[LDA] cubic strontium (Sr) in No. 225: unit-cell parameter a = 5.791 Å [lab value: a = 6.08 Å (fcc, 298 K)]
[GGA-PBE] orthorhombic barium zinc fluoride (BaZnF4) in No. 36: unit-cell parameter a = 4.229 Å, b = 14.937 Å, cell parameter along the c axis = 5.951 Å [lab value: a = 4.204, b = 14.573, c = 5.848 Å (290 K, diffraction, on the paper's own axes)]
[r2SCAN0] AlSb in F-43m: formation energy per atom = -0.36 eV atom⁻¹ [lab value: formation enthalpy = -50.4 kJ/mol (298 K)]
[RPBE] portlandite (calcium hydroxide) (remark: the highest of several in any direction): LO phonon frequency at Γ = 3751 cm⁻¹
[BEEF-vdW] bcc potassium: unit-cell parameter a = 5.313 Å [lab value: a = 5.33 Å (bcc)]
[r2SCAN+D4] skutterudite cobalt triphosphide: bulk modulus B = 163 GPa [lab value: bulk modulus = 152 GPa (skutterudite)]
[r2SCAN+rVV10] 2H-MoSe2 in P63/mmc: second-order elastic constant C33 = 48.0 GPa, second-order elastic constant C44 = 15.5 GPa, second-order elastic constant C66 = 69.7 GPa [lab value: C33 = 54.9 GPa (femtosecond pump-probe), C44 = 18.8 GPa (single crystal, micro-Brillouin light scattering), C66 = 71 GPa (single crystal, micro-Brillouin light scattering)]
[PBE+D3] diopside (calcium magnesium metasilicate): unit-cell parameter a = 9.784 Å, b = 8.915 Å, cell parameter along the c axis = 5.271 Å, beta = 105.84 degrees [lab value: a = 9.752, b = 8.926, c = 5.248 Å (powder XRD, on the paper's own axes)]